BaSnF6 (space group R-3m), on the lattice of BaIrF6
functional: PBEsol
remark: without LO-TO splitting
ω_max(Γ): 578 cm⁻¹

cesium gold selenide CsAuSe3 (space group No. 15)
functional: r2SCAN
remark: without LO-TO splitting
ω_max(Γ): 237 cm⁻¹
expt.: highest zone-centre phonon 243 cm⁻¹ (powder, far-IR absorption)

CuAgHgSnS4 (space group No. 82), +2.25% biaxial (001) strain at constant perpendicular cell length
functional: PBEsol
remark: without LO-TO splitting
ω_max(Γ): 307 cm⁻¹

yttrium iron gallium carbide YFe2Ga2C (space group No. 123), (001) biaxial strain, ε = -3%
functional: SOGGA
remark: without LO-TO splitting
ω_max(Γ): 713 cm⁻¹

SrZnSi2N4 (space group No. 82)
functional: PET-MAD-S 1.6 (machine-learned potential)
remark: without LO-TO splitting
ω_max(Γ): 919 cm⁻¹

PbCd5Se6 (space group C2/m)
functional: r2SCAN
remark: without LO-TO splitting
ω_max(Γ): 168 cm⁻¹

Rb2K2BeAsP (space group No. 160), -3% uniaxial deformation along [11-20], cell otherwise fixed
functional: r2SCAN
remark: without LO-TO splitting
ω_max(Γ): 846 cm⁻¹

B2 PtAl (space group Pm-3m)
functional: PBEsol
remark: without LO-TO splitting
ω_max(Γ): 224 cm⁻¹

Ta2CSb (space group No. 194)
functional: HSE06
remark: without LO-TO splitting
ω_max(Γ): 640 cm⁻¹

HgBe5S3Se3 (space group P3m1)
functional: r2SCAN
remark: without LO-TO splitting
ω_max(Γ): 629 cm⁻¹

SbNS2F6 (space group No. 12), at a pressure of 3 GPa
functional: HSE06+D3(BJ)
remark: without LO-TO splitting
ω_max(Γ): 1589 cm⁻¹

CsK2RbAu2P2 (space group Pm), +2% biaxial strain in the (001) plane
functional: HSE06
remark: without LO-TO splitting
ω_max(Γ): 300 cm⁻¹

Ta5WCN5 (space group No. 156)
functional: SevenNet-0 (machine-learned potential)
remark: without LO-TO splitting
ω_max(Γ): 678 cm⁻¹

gallium aluminum nitride GaAlN2 (space group No. 123), at a pressure of 6 GPa
functional: r2SCAN
remark: without LO-TO splitting
ω_max(Γ): 697 cm⁻¹

cadmium zinc sulfide CdZn3S4 (space group No. 160), at a pressure of 0.5 GPa
functional: SevenNet-0 (machine-learned potential)
remark: without LO-TO splitting
ω_max(Γ): 302 cm⁻¹

gold tantalum selenide Au3TaSe4 (space group No. 215)
functional: LDA
remark: without LO-TO splitting
ω_max(Γ): 237 cm⁻¹

FeS (space group P4/nmm), +2% uniaxial strain along [100], other dimensions held
functional: HSE06+D3(BJ)
remark: without LO-TO splitting
ω_max(Γ): 454 cm⁻¹

niobium oxide NbO2 (space group No. 12)
functional: PBEsol
remark: without LO-TO splitting
ω_max(Γ): 709 cm⁻¹

RbBrF2 (space group No. 166), (0001) biaxial strain, ε = -1.5%
functional: vdW-DF-cx
remark: without LO-TO splitting
ω_max(Γ): 453 cm⁻¹

L12 TaCo3, (001) biaxial strain, ε = +0.75%
functional: PBEsol
remark: without LO-TO splitting
ω_max(Γ): 262 cm⁻¹

radium copper chloride RaCu2Cl6 (space group No. 71), lattice fixed to that of RaAg2Cl6
functional: r2SCAN
remark: without LO-TO splitting
ω_max(Γ): 342 cm⁻¹

V5Ru (space group Cmmm)
functional: PBEsol
remark: without LO-TO splitting
ω_max(Γ): 310 cm⁻¹

Ti-W-Ni compound Ti2WNi (space group No. 123)
functional: PET-OMat-S (machine-learned potential)
remark: without LO-TO splitting
ω_max(Γ): 297 cm⁻¹

Fe2Co3Ni (space group P4mm)
functional: EAM (force field)
remark: without LO-TO splitting
ω_max(Γ): 309 cm⁻¹